formula & symmetry & case & functional & remark & formation energy [eV/atom] & measured \\
\hline
C$_{18}$H$_{19}$Br$_{2}$FeN$_{6}$O$_{3}$S$_{2}$ & Cc & - & optPBE-vdW & doubtful & -0.20 & - \\
Sn3S4Te2 & P3m1 & - & HSE06+D3(BJ) & doubtful: it includes the strain energy of another functional's geometry & -0.12 & - \\
Hf$_{3}$W & Immm & - & PET-OMat-S (machine-learned potential) & - & 0.10 & - \\
Au$_{4}$La$_{3}$Si$_{4}$Y & C2/m & - & PET-OMat-S (machine-learned potential) & - & -0.85 & - \\
TaS2 & R-3m & - & LDA & - & -1.28 & TaS2 (P63/mmc): formation enthalpy -354 kJ/mol (powder, Kubaschewski's thermochemical tables) \\
Ag$_{2}$GeS$_{2}$Te & Cmc2$_{1}$ & - & LDA & doubtful: it includes the strain energy of another functional's geometry & -0.14 & - \\
AlNbO4 & P21212 & - & PBEsol & - & -2.87 & - \\
NbS2 & Pa-3 & - & rev-vdW-DF2 & - & -0.81 & NbS2 (phase not stated): formation enthalpy -356 kJ/mol (298.15 K) \\
CuMoP$_{2}$Se$_{6}$ & C2 & - & HSE06 & doubtful: it includes the strain energy of another functional's geometry & -0.27 & - \\
BrCr$_{2}$ITe$_{2}$ & Pmm2 & FM & MS0 & doubtful: it includes the strain energy of another functional's geometry & -0.61 & - \\
SrAl2 & P6/mmm & - & PBEsol & - & -0.20 & - \\
FeSbSc & P6$_{3}$mc & FM & PBEsol & - & -0.49 & - \\
CoO$_{6}$Pb$_{2}$Sb & Fm$\bar{3}$m & - & WC & doubtful: it includes the strain energy of another functional's geometry & -1.16 & - \\
TmZnAl & P63/mmc & - & optPBE-vdW & doubtful: it includes the strain energy of another functional's geometry & -0.38 & - \\
C$_{4}$CrV$_{3}$ & P4/mmm & - & MACE-MPA-0 (machine-learned potential) & - & -0.33 & - \\
Al$_{3}$CoTa$_{2}$ & R$\bar{3}$m & - & WC & doubtful: it includes the strain energy of another functional's geometry & -0.40 & - \\
HfPtS$_{4}$ & P$\bar{3}$m1 & - & PBEsol & doubtful: it includes the strain energy of another functional's geometry & -1.09 & - \\
GeHgPb$_{2}$Te$_{4}$ & Cmmm & - & PET-OMat-S (machine-learned potential) & - & -0.19 & - \\
Ba4SbBr5 & C2/m & - & SevenNet-l3i5 (machine-learned potential) & - & -2.00 & - \\
HfTi3P2 & I4mm & - & AM05 & doubtful: it includes the strain energy of another functional's geometry & -1.15 & - \\
S$_{2}$Se$_{4}$TiZr$_{2}$ & P3m1 & - & rVV10 & - & -1.35 & - \\
CrCs$_{2}$F$_{4}$ & I4/mmm & - & LDA & not the ground state; doubtful: it includes the strain energy of another functional's geometry & -2.67 & - \\
SSb$_{2}$Sr$_{4}$ & I4/mmm & - & PBEsol & - & -1.27 & - \\
GaInTe$_{2}$ & P3m1 & - & LDA & - & -0.28 & - \\
Ag$_{2}$Co$_{2}$Ir$_{3}$ & Cm & - & LDA & doubtful: it includes the strain energy of another functional's geometry & 0.30 & - \\
Ag$_{3}$Co$_{4}$Ir & P3m1 & - & r2SCAN & doubtful: it includes the strain energy of another functional's geometry & 0.19 & - \\
Si$_{2}$Te$_{5}$ & C2/m & - & PBEsol & doubtful: it relaxed to a cell whose proportions differ from the given one's by over 8% & 0.10 & - \\
IrPt$_{8}$ & I4/mmm & - & r2SCAN & - & 0.04 & - \\
Ag$_{2}$CaCuF$_{8}$ & I$\bar{4}$ & - & PBEsol & - & -1.82 & - \\
CoCu$_{4}$Hf & F$\bar{4}$3m & - & MACE-MPA-0 (machine-learned potential) & - & -0.06 & - \\
Be$_{2}$CdHgS$_{4}$ & I$\bar{4}$2m & - & r2SCAN & - & -0.77 & - \\
NaO$_{5}$PSn & C2/c & - & r2SCAN & - & -2.28 & - \\